| Crystal | Symmetry | System | measured | Functional | Remark | Volume [Å³ per atom] |
|---|---|---|---|---|---|---|
| In2BP3 | I-4m2 | +3% uniaxial strain along [001] | - | TPSS | - | 20.9 |
| CuAgHgSiTe₄ | I4̄, no. 82 | - | - | PBEsol | - | 28.9 |
| Y₂PtAu | Amm2, no. 38 | - | - | PET-OMAD-S (machine-learned potential) | - | 22.2 |
| HfTi₂NbN₄ | P3m1, no. 156 | - | - | r2SCAN | - | 10.3 |
| AgBi₃S₆ | P1̄, no. 2 | +1.6% uniaxial strain along [010] | - | r2SCAN | - | 24.8 |
| Mg2Cd3Se5 | I-4m2 | - | - | PBEsol | - | 27.3 |
| Sc5AgSe8 | F-43m | - | - | r²SCAN+D3(BJ)-ATM | - | 25.0 |
| AlSBr | P3m1 | - | - | r²SCAN+D3(BJ) | - | 21.8 |
| Sc₄LaBi₃O₁₂ | P1, no. 1 | - | - | MACE-MPA-0 (machine-learned potential) | - | 14.2 |
| n = 3 Ruddlesden–Popper Sr₄Ti₃O₁₀ | - | +0.5% biaxial strain in the (001) plane | - | PBEsol | - | 12.5 |
| hcp Sc | P63/mmc | - | volume = 24.97 Å³/atom (diffraction) | TPSS | - | 24.1 |
| MgHgF₄ | P4/mmm, no. 123 | - | - | r2SCAN | - | 12.1 |
| BeTe | F-43m | +0.5% uniaxial strain along [001] | - | SCAN | - | 22.5 |
| tungsten diphosphide (WP₂) | Immm, no. 71 | - | WP2 (Cmc21): volume = 14.64 Å³/atom (diffraction) | HSEsol | - | 14.5 |
| iron platinum (FePt) | Pmma, no. 51 | - | FePt (P4/mmm): volume = 13.70 Å³/atom (diffraction) | r2SCAN | - | 13.9 |
| aluminium diboride (AlB₂) | P6/mmm, no. 191 | +2.4% uniaxial strain along [11-20] | - | SCAN | - | 8.7 |
| NaTlFe2O4 | C2 | - | - | r2SCAN | doubtful: it relaxed to a cell whose proportions differ from the given one's by over 8% | 17.9 |
| TiRh₂Ge | I4/mmm, no. 139 | - | - | WC | - | 14.0 |
| Pt₄S₇Te | R3m, no. 160 | - | - | r2SCAN | - | 21.8 |
| SrHgIn₂Ge | I4mm, no. 107 | - | - | BEEF-vdW | - | 29.0 |
| SrSn₂ | Pnma, no. 62 | - | - | PET-OMAD-S (machine-learned potential) | - | 30.8 |
| ScTiNi₄Al₂ | P4/mmm, no. 123 | - | - | PET-OMat-S (machine-learned potential) | - | 13.3 |
| indium orthoniobate (InNbO₄) | P2/c, no. 13 | - | volume = 11.96 Å³/atom (diffraction) | SevenNet-0+D3(BJ) (machine-learned potential) | - | 12.4 |
| KScS₂ | R3̄m, no. 166 | - | volume = 22.76 Å³/atom (292 K, diffraction) | SOGGA | - | 22.1 |
| Ta₅Pt | Cmmm, no. 65 | - | - | r2SCAN | - | 17.4 |
| Cd₂Cu | P4/mmm, no. 123 | - | - | MACE-MPA-0 (machine-learned potential) | - | 18.2 |
| MgZn₃Se₃Te | Pmm2, no. 25 | - | - | HSE06 | - | 25.4 |
| NaAgS | F-43m | - | - | PBEsol+D3(BJ) | - | 18.9 |
| Hg₅ZnS₂Te₄ | P3m1, no. 156 | - | - | Stillinger-Weber (force field) | - | 29.6 |
| CsNa₂Bi | Pmmn, no. 59 | - | - | HSE12s | - | 40.8 |
| Ca₂Mn₃As₂O₂ | I4̄m2, no. 119 | - | - | SOGGA | - | 14.5 |
| Rb₂MgThSe₄ | P2/m, no. 10 | - | - | PET-OMat-S (machine-learned potential) | - | 31.3 |